Calculated properties

the study of doping limits (r²SCAN, against HSE06's band edges) run on Y₂SrSe₄ in Pnma finished: n-type Fermi-level limit below EC = -0.47 eV, p-type dopability limit above the valence band edge = -0.10 eV
HSE06 run on BaNO₃Cl in Pnma finished: calculated energy band gap = 4.8 eV
PET-MAD run on NiGe2 in Cmce, temperature: 1000 finished: CTE anisotropy Δα (max − min over a, b and c) between 300 K and 1000 K, from MD using a universal MLIP = 3.3 ×10⁻⁶ K⁻¹
r2SCAN run on Fe₁₅VP₆₄ in C2 (remark: the magnetic order is undecided) finished: net magnetic moment μ = 0.0 μ_B/atom
band alignment in G0W0 (on r²SCAN's bands) run on Ga₂SeS(0001) slab in P3̄m1 finished: G0W0 ionization potential of the most stable surface = 6.52 eV, EA (G0W0) = 3.91 eV
r²SCANh run on Lu15ScO16Se8 in Cm finished: volume = 16 A^3/atom
a hydrogen-like model (on r²SCAN's band mass) run on SrIn2O4 in Pnma, Zr on In's site (remark: a hydrogen-like estimate) finished: deepest defect transition level measured from the nearer of the VBM and CBM (HSE06) = 0.02 eV, ionisation energy of the Zr donor (E_CBM − ED) from HSE06 = 0.02 eV
PBE0 run on Zr₁₅LaO₃₂ in P1 finished: volume = 12 A^3/atom
the study of adsorption in BEEF-vdW (on RPBE's structures) run on Pt₂Ge(001) slab in I4/mmm finished: BEEF-vdW ensemble spread in ΔE_ads(CO) = 0.19 eV
r2SCAN run on Co6Ni5 in P-1 finished: volume = 11 A^3/atom
r²SCAN+rVV10 run on Zn₃O(SO₄)₂ (zinc oxysulfate) in P2₁/m finished: volume = 12 A^3/atom; vs experiment: volume 12.29 Å³/atom (diffraction)
r2SCAN run on Pt₇CoN₁₆ in R3̄ finished: bulk modulus B0 = 305 GPa
r²SCAN+rVV10 run on Bi₃Nd₁₀Te₃ in P6̄2m finished: Wulff shape elongation = 1.01, Wulff shape flatness = 1, fraction of the Wulff shape covered by the predominant {hkl} family = 46 %, area-averaged γ of the equilibrium crystal shape (ECS) = 0.99 J/m2, 5 nm particle formation energy = -0.887 eV/atom, particle sphericity from the Wulff construction = 0.95
PBEsol run on ScHf3N4 in Pm-3m finished: calculated energy band gap = 0.0 eV
r2SCAN run on Sn₂CuBa in Cmcm finished: calculated density = 6.64 g/cc, energy relative to competing phases = 25 meV per atom, cohesive energy (E_coh) = 3.61 eV/atom, electronic DOS g(EF) = 0.44 per eV per atom
HSE06+D3 run on ZnBeC₈O₈N₁₂H₂₀Cl₄ in P1̄ finished: calculated energy band gap = 6.0 eV